Calculated properties

triclinic Sr4SnSi2GeO12 (space group P1, No. 1)
functional: r2SCAN+rVV10
average volume per atom: 15 A^3/atom

orthorhombic FeMn2Pt2Ni4 (space group Immm, No. 71)
functional: GGA-PBEsol
remark: not the ground state
magnetization M: 1.1 μB/atom

1T-PdSe2, under +1.5% shear between [0001] and [1-100]
functional: PET-OMat-S (machine-learned potential)
remark: without LO-TO splitting
ω_max(Γ): 238 cm^-1
lab value: unstrained PdSe2 (orthorhombic puckered pentagonal layered, Pbca): highest zone-centre phonon = 271.5 cm⁻¹ (300 K, Raman)

tetragonal Ca4AsBiO (space group I4mm, No. 107)
functional: PET-OMat-S+D3(BJ) (machine-learned potential)
remark: without LO-TO splitting
ω_max(Γ): 380 cm^-1

trigonal Sn3S2Se4 (space group P3m1, No. 156)
functional: DD-RSH-CAM
calculated bandgap: 1.5 eV

cubic Mg6NPAs2 (space group Fm-3m, No. 225)
functional: r²SCAN
electron effective mass m*: 0.10 m_0

trigonal Ti5TaAl2C4 (space group P-3m1, No. 164)
functional: r²SCAN
heat of formation: -0.9 eV/atom

rhombohedral Cs2AuCl (space group R-3m, No. 166)
functional: GGA-PBEsol
B_0: 12 GPa